First-principles data

GGA-PBEsol gives NbVP (space group P-62m) an elastic stiffness constant C33 of 353.2 GPa, an elastic stiffness constant C44 of 154.3 GPa, a Hill-averaged Poisson ratio of 0.274, a longitudinal wave velocity of the polycrystalline aggregate of 7.504 km s⁻¹, a transverse acoustic velocity vT in polycrystalline form of 4.190 km s⁻¹ and an elastic Debye temperature θD of 581.7 K.
HSE predicts that SnCSi (space group P-3m1) has an elastic stiffness constant C33 of 268.1 GPa, an elastic stiffness constant C44 of 66.70 GPa, a Hill-averaged Poisson ratio of 0.219, a longitudinal wave velocity of the polycrystalline aggregate of 6.600 km s⁻¹, a transverse acoustic velocity vT in polycrystalline form of 3.958 km s⁻¹ and an elastic Debye temperature θD of 504.6 K.
PBE0 predicts that Sr4N2HCl (space group R-3m) has an elastic stiffness constant C33 of 75.14 GPa, an elastic stiffness constant C44 of 25.39 GPa, a Hill-averaged Poisson ratio of 0.230, a longitudinal wave velocity of the polycrystalline aggregate of 4.683 km s⁻¹, a transverse acoustic velocity vT in polycrystalline form of 2.775 km s⁻¹ and an elastic Debye temperature θD of 329.6 K.
GGA-PBEsol gives ZrTi3Au4 (space group P4mm) an elastic stiffness constant C33 of 225.9 GPa, an elastic stiffness constant C44 of 93.91 GPa, a Hill-averaged Poisson ratio of 0.307, a longitudinal wave velocity of the polycrystalline aggregate of 4.481 km s⁻¹, a transverse acoustic velocity vT in polycrystalline form of 2.363 km s⁻¹ and an elastic Debye temperature θD of 304.7 K.
DFT-LDA gives In3Sn2 (space group P-3m1) an elastic stiffness constant C33 of 58.52 GPa, an elastic stiffness constant C44 of 12.42 GPa, a Hill-averaged Poisson ratio of 0.441, a longitudinal wave velocity of the polycrystalline aggregate of 2.810 km s⁻¹, a transverse acoustic velocity vT in polycrystalline form of 0.910 km s⁻¹ and an elastic Debye temperature θD of 102.2 K.
GGA-PBEsol gives α-quartz silica an elastic stiffness constant C33 of 88.44 GPa, an elastic stiffness constant C44 of 52.42 GPa, a Hill-averaged Poisson ratio of 0.038, a longitudinal wave velocity of the polycrystalline aggregate of 5.646 km s⁻¹, a transverse acoustic velocity vT in polycrystalline form of 3.914 km s⁻¹ and an elastic Debye temperature θD of 540.3 K. Measurements on it find a C33 of 107.2 GPa (alpha quartz, single crystal), a C44 of 58.2 GPa (experiment quoted from Kushibiki et al.), a Poisson's ratio of 0.08 (quartz), a longitudinal speed of sound of 5900 m/s, or 5.9 km/s (quartz), a transverse speed of sound of 3850 m/s (quartz, single crystal, 0° Y-cut thickness shear, constant field) and a Debye temperature of 602 K (hexagonal, from elastic constants, from elastic data).
HSE gives BaRhCoP2 (space group I-4m2) an elastic stiffness constant C33 of 136.2 GPa, an elastic stiffness constant C44 of 53.24 GPa, a Hill-averaged Poisson ratio of 0.233, a longitudinal wave velocity of the polycrystalline aggregate of 5.354 km s⁻¹, a transverse acoustic velocity vT in polycrystalline form of 3.158 km s⁻¹ and an elastic Debye temperature θD of 395.0 K.
GGA-PBEsol predicts that La4Ga2N (space group I4/mmm) has an elastic stiffness constant C33 of 74.91 GPa, an elastic stiffness constant C44 of 6.94 GPa, a Hill-averaged Poisson ratio of 0.371, a longitudinal wave velocity of the polycrystalline aggregate of 3.593 km s⁻¹, a transverse acoustic velocity vT in polycrystalline form of 1.628 km s⁻¹ and an elastic Debye temperature θD of 182.4 K.
GGA-PBEsol gives ZnNb2B6 (space group P6/mmm) an elastic stiffness constant C33 of 436.9 GPa, an elastic stiffness constant C44 of 160.2 GPa, a Hill-averaged Poisson ratio of 0.221, a longitudinal wave velocity of the polycrystalline aggregate of 8.801 km s⁻¹, a transverse acoustic velocity vT in polycrystalline form of 5.267 km s⁻¹ and an elastic Debye temperature θD of 834.2 K.
HSE gives Sn2GePb9 (space group P3m1) an elastic stiffness constant C33 of 57.76 GPa, an elastic stiffness constant C44 of 11.85 GPa, a Hill-averaged Poisson ratio of 0.317, a longitudinal wave velocity of the polycrystalline aggregate of 2.567 km s⁻¹, a transverse acoustic velocity vT in polycrystalline form of 1.330 km s⁻¹ and an elastic Debye temperature θD of 130.9 K.
GGA-PBEsol predicts that NaAg2GaCl6 (space group R3) has an elastic stiffness constant C33 of 39.84 GPa, an elastic stiffness constant C44 of 8.80 GPa, a Hill-averaged Poisson ratio of 0.382, a longitudinal wave velocity of the polycrystalline aggregate of 3.442 km s⁻¹, a transverse acoustic velocity vT in polycrystalline form of 1.505 km s⁻¹ and an elastic Debye temperature θD of 179.8 K.
GGA-PBEsol predicts that TiSiC2 (space group R3m) has an elastic stiffness constant C33 of 385.9 GPa, an elastic stiffness constant C44 of 19.02 GPa and a Hill-averaged Poisson ratio of 0.360.
r²SCAN gives ScLa2Ga3 (space group P4/mmm) an elastic stiffness constant C33 of 103.5 GPa, an elastic stiffness constant C44 of 44.50 GPa, a Hill-averaged Poisson ratio of 0.278, a longitudinal wave velocity of the polycrystalline aggregate of 4.166 km s⁻¹, a transverse acoustic velocity vT in polycrystalline form of 2.309 km s⁻¹ and an elastic Debye temperature θD of 265.7 K.
GGA-PBEsol predicts that Ti4As5 (space group I4/m) has an elastic stiffness constant C33 of 253.0 GPa, an elastic stiffness constant C44 of 35.52 GPa, a Hill-averaged Poisson ratio of 0.268, a longitudinal wave velocity of the polycrystalline aggregate of 5.412 km s⁻¹, a transverse acoustic velocity vT in polycrystalline form of 3.049 km s⁻¹ and an elastic Debye temperature θD of 386.6 K.
GGA-PBEsol predicts that CaLaAg2As2 (space group P-3m1) has an elastic stiffness constant C33 of 66.67 GPa, an elastic stiffness constant C44 of 34.62 GPa, a Drude plasma energy ħω_p averaged over directions of 3.019 eV, a ħω_p,ab of 3.402 eV, a Drude ħω_p (c-axis component) of 2.049 eV and a ρ0λ averaged over transport directions of 24.96 10⁻¹⁶ Ω m².
GGA-PBEsol gives BaSnV2O8 (space group P-3m1) an elastic stiffness constant C33 of 98.18 GPa, an elastic stiffness constant C44 of 21.37 GPa, a Hill-averaged Poisson ratio of 0.339, a longitudinal wave velocity of the polycrystalline aggregate of 5.065 km s⁻¹, a transverse acoustic velocity vT in polycrystalline form of 2.497 km s⁻¹ and an elastic Debye temperature θD of 329.7 K.
DFT-LDA gives VBrCl (space group P3m1) (remark: not the ground state) an elastic stiffness constant C33 of 40.58 GPa, an elastic stiffness constant C44 of 13.22 GPa and a Hill-averaged Poisson ratio of 0.286.
GGA-PBEsol gives SrCdSi (space group I-4m2) an elastic stiffness constant C33 of 116.0 GPa, an elastic stiffness constant C44 of 29.16 GPa, a Drude plasma energy ħω_p averaged over directions of 3.194 eV, a ħω_p,ab of 3.468 eV, a Drude ħω_p (c-axis component) of 2.559 eV and a ρ0λ averaged over transport directions of 22.12 10⁻¹⁶ Ω m².
GGA-PBEsol predicts that Zr3In2Ga (space group P4/mmm) has an elastic stiffness constant C33 of 159.8 GPa, an elastic stiffness constant C44 of 86.81 GPa, a Drude plasma energy ħω_p averaged over directions of 4.711 eV, a ħω_p,ab of 5.381 eV, a Drude ħω_p (c-axis component) of 2.943 eV and a ρ0λ averaged over transport directions of 12.04 10⁻¹⁶ Ω m².
r²SCAN predicts that Ta2CoIr3 (space group R-3m) has an elastic stiffness constant C33 of 530.5 GPa, an elastic stiffness constant C44 of 115.4 GPa, a Hill-averaged Poisson ratio of 0.312, a longitudinal wave velocity of the polycrystalline aggregate of 5.128 km s⁻¹, a transverse acoustic velocity vT in polycrystalline form of 2.679 km s⁻¹ and an elastic Debye temperature θD of 362.3 K.
GGA-PBEsol gives BePbSb2 (space group I-42d) an elastic stiffness constant C33 of 68.33 GPa, an elastic stiffness constant C44 of 29.96 GPa, a highest Γ-point phonon frequency of the simulation cell of 486.8 cm-1, a Hill-averaged Poisson ratio of 0.284, a longitudinal wave velocity of the polycrystalline aggregate of 3.433 km s⁻¹ and a transverse acoustic velocity vT in polycrystalline form of 1.884 km s⁻¹.
GGA-PBEsol predicts that SrGaScS4 (space group P4/nbm) has an elastic stiffness constant C33 of 118.8 GPa, an elastic stiffness constant C44 of 12.49 GPa, a Hill-averaged Poisson ratio of 0.292, a longitudinal wave velocity of the polycrystalline aggregate of 4.289 km s⁻¹, a transverse acoustic velocity vT in polycrystalline form of 2.323 km s⁻¹ and an elastic Debye temperature θD of 268.2 K.
GGA-PBEsol gives Nb3Ta4Mo (space group P4/mmm) an elastic stiffness constant C33 of 294.6 GPa, an elastic stiffness constant C44 of 47.24 GPa, a Hill-averaged Poisson ratio of 0.380, a longitudinal wave velocity of the polycrystalline aggregate of 4.578 km s⁻¹, a transverse acoustic velocity vT in polycrystalline form of 2.012 km s⁻¹ and an elastic Debye temperature θD of 261.8 K.
GGA-PBEsol predicts that NaSrSCl (space group R3m) has an elastic stiffness constant C33 of 34.99 GPa, an elastic stiffness constant C44 of 11.65 GPa, a Hill-averaged Poisson ratio of 0.273, a longitudinal wave velocity of the polycrystalline aggregate of 4.050 km s⁻¹, a transverse acoustic velocity vT in polycrystalline form of 2.264 km s⁻¹ and an elastic Debye temperature θD of 254.7 K.
HSE06+D3(BJ) gives MgThI6 (space group P-31m) an elastic stiffness constant C33 of 51.57 GPa, an elastic stiffness constant C44 of 4.57 GPa and a Hill-averaged Poisson ratio of 0.248.
HSE predicts that La2Sc2Si2N (space group I4/mmm) has an elastic stiffness constant C33 of 160.3 GPa, an elastic stiffness constant C44 of 44.91 GPa, a Hill-averaged Poisson ratio of 0.227, a longitudinal wave velocity of the polycrystalline aggregate of 5.885 km s⁻¹, a transverse acoustic velocity vT in polycrystalline form of 3.499 km s⁻¹ and an elastic Debye temperature θD of 413.1 K.
GGA-PBEsol gives TiPtGe (space group P63mc) an elastic stiffness constant C33 of 169.3 GPa, an elastic stiffness constant C44 of 56.20 GPa, a ħω_p,ab of 2.366 eV, a ρ0λ averaged over transport directions of 32.37 10⁻¹⁶ Ω m², an in-plane ρ0 × λ (⊥ c) of 35.83 10⁻¹⁶ Ω m² and a bulk resistivity × MFP, c direction of 27.13 10⁻¹⁶ Ω m².
GGA-PBEsol gives Sr2CaSbBr3 (space group P4/mmm) an elastic stiffness constant C33 of 82.67 GPa, an elastic stiffness constant C44 of 12.11 GPa, a Hill-averaged Poisson ratio of 0.245, a longitudinal wave velocity of the polycrystalline aggregate of 3.724 km s⁻¹, a transverse acoustic velocity vT in polycrystalline form of 2.163 km s⁻¹ and an elastic Debye temperature θD of 218.6 K.
GGA-PBEsol gives NbNi2Si2 (space group I4/mmm) an elastic stiffness constant C33 of 333.1 GPa, an elastic stiffness constant C44 of 91.04 GPa, a Hill-averaged Poisson ratio of 0.317, a longitudinal wave velocity of the polycrystalline aggregate of 6.824 km s⁻¹, a transverse acoustic velocity vT in polycrystalline form of 3.532 km s⁻¹ and an elastic Debye temperature θD of 505.1 K.
GGA-PBEsol gives MgCu2S2Se (space group I-4m2) an elastic stiffness constant C33 of 84.46 GPa, an elastic stiffness constant C44 of 18.78 GPa, a Hill-averaged Poisson ratio of 0.403, a longitudinal wave velocity of the polycrystalline aggregate of 4.829 km s⁻¹, a transverse acoustic velocity vT in polycrystalline form of 1.946 km s⁻¹ and an elastic Debye temperature θD of 242.9 K.
GGA-PBEsol gives Y2Zr2Ag (space group I4/mmm) an elastic stiffness constant C33 of 101.5 GPa, an elastic stiffness constant C44 of 49.46 GPa, a Hill-averaged Poisson ratio of 0.305, a longitudinal wave velocity of the polycrystalline aggregate of 4.271 km s⁻¹, a transverse acoustic velocity vT in polycrystalline form of 2.262 km s⁻¹ and an elastic Debye temperature θD of 261.2 K.
GGA-PBEsol predicts that CaRhSi3 (space group I4mm) has an elastic stiffness constant C33 of 192.8 GPa, an elastic stiffness constant C44 of 49.45 GPa, a Drude plasma energy ħω_p averaged over directions of 4.455 eV, a ħω_p,ab of 4.277 eV, a Drude ħω_p (c-axis component) of 4.793 eV and a ρ0λ averaged over transport directions of 15.17 10⁻¹⁶ Ω m².